DFT results

Task: estimate the HSE06@PBE result for scheelite-type MoBaO₄ in I4₁/a.
Answer: calculated smallest direct gap 5.866 eV
In the lab, it shows an optical gap of 4.47 eV (scheelite, powder, ball-milled 30 min at 850 rpm, crystallite size 27 nm, UV-Vis absorption).

Task: estimate the HSE06@PBE result for HfSe2 in I41/amd.
Answer: calculated smallest direct gap 1.371 eV
Experiment gives HfSe2 (1T, P-3m1) a smallest direct gap of 2.02 eV (reflectivity).

Q: What does PBE0 give for AlCl3 in C2/m (+1% uniaxial strain along [010])?
A: The calculated smallest direct gap is 7.402 eV.

Task: estimate the WC result for AgYCs₂F₆ in Fm3̄m.
Answer: calculated smallest direct gap 3.539 eV

Task: estimate the PBE0 result for Al₃P₂As in P3m1.
Answer: calculated smallest direct gap 4.038 eV

Q: What does hybrid DFT (HSE06) give for an ultrathin sheet of BiSb₃Se₂Te₄?
A: The calculated smallest direct gap is 1.341 eV.

Q: What does HSE06@PBE give for ordered LiNb₀.₅Ta₀.₅O₃ in R3?
A: The calculated smallest direct gap is 6.075 eV.

Task: estimate the GW (G0W0 from PBE) result for TlCl in Fm3̄m (+2.25% [001] uniaxial strain, lateral dimensions fixed).
Answer: calculated smallest direct gap 4.040 eV
In experiments on unstrained TlCl (Pm-3m), the smallest direct gap is 3.42 eV.

Q: What does DFT-PBEsol give for an ultrathin sheet of HfS₃ (biaxial strain ε∥ = +0.8%)?
A: The calculated smallest direct gap is 1.074 eV.

Q: What does LDA (VWN) give for beta-BiI?
A: The calculated smallest direct gap is 0.458 eV.
As measured, it has a band gap of 0.09 eV (ARPES).

Task: estimate the hybrid DFT (HSE06) result for MgZn3Se2Te2 in P3m1 (+1.6% biaxial strain in the (0001) plane).
Answer: calculated smallest direct gap 1.709 eV

Task: estimate the GW (G0W0 from PBE) result for TiHf₂O₆ in P3̄m1.
Answer: calculated smallest direct gap 3.538 eV

Task: estimate the PBE0 result for monoclinic HfO₂.
Answer: calculated smallest direct gap 6.358 eV
Experimentally, it has a smallest direct gap of 5.61 eV (monoclinic, powder, 300 K, diffuse reflectance).

Q: What does optB88-vdW give for In2GaAl3P6 in P-4m2 (-3% biaxial strain in the (110) plane)?
A: The calculated smallest direct gap is 1.423 eV.

Task: estimate the PBE0@PBE result for β-Si₃N₄.
Answer: calculated smallest direct gap 6.705 eV
When Si3N4 (Fd-3m) is measured, the band gap is 4.85 eV (powder, soft X-ray emission and absorption).

Task: estimate the HSE06@PBE result for AlPO4 in I-4 (+1.2% uniaxial strain along [110]).
Answer: calculated smallest direct gap 7.520 eV

Q: What does PBEsol+D3(BJ)-ATM give for SiCO4 in Cmmm (at 20 GPa)?
A: The calculated smallest direct gap is 1.891 eV.

Q: What does RPBE give for GeS in R3m (uniaxial strain ∥ [0001]: +1%)?
A: The calculated smallest direct gap is 0.357 eV.
As measured, unstrained GeS (Pnma) has a smallest direct gap of 1.7 eV (single crystal, 20 K, photoreflectance).

Task: estimate the DFT (LDA) result for a sheet of SnCdSe2 (on the lattice of SnHgSe2).
Answer: calculated smallest direct gap 1.679 eV

Q: What does HSE06@PBE give for Nb₂O₅ in P2₁/m?
A: The calculated smallest direct gap is 4.796 eV.
Experiment gives Nb2O5 (orthorhombic, Pbam) a band gap of 3.5 eV.

Q: What does PBE+D3(BJ) give for Zn₃Mg₃SSe₅ in Cm?
A: The calculated smallest direct gap is 1.730 eV.

Task: estimate the WC result for YGaN2 in R-3m (on the lattice of ScGaN2).
Answer: calculated smallest direct gap 2.240 eV

Q: What does GW (G0W0 from PBE) give for ordered Hf₀.₂₅Ti₀.₇₅O₂ in C2/m (+1.5% [100]/[010] shear strain) (remark: doubtful: differences from other cells or methods may come from unequal k-meshes, smearings or other settings)?
A: The calculated smallest direct gap is 3.339 eV.

Q: What does HSE06@PBE give for monoclinic InSe (under biaxial strain of +1.5% in the (010) plane)?
A: The calculated smallest direct gap is 1.547 eV.
As measured, unstrained InSe (rhombohedral, R3m) has a smallest direct gap of 1.35 eV.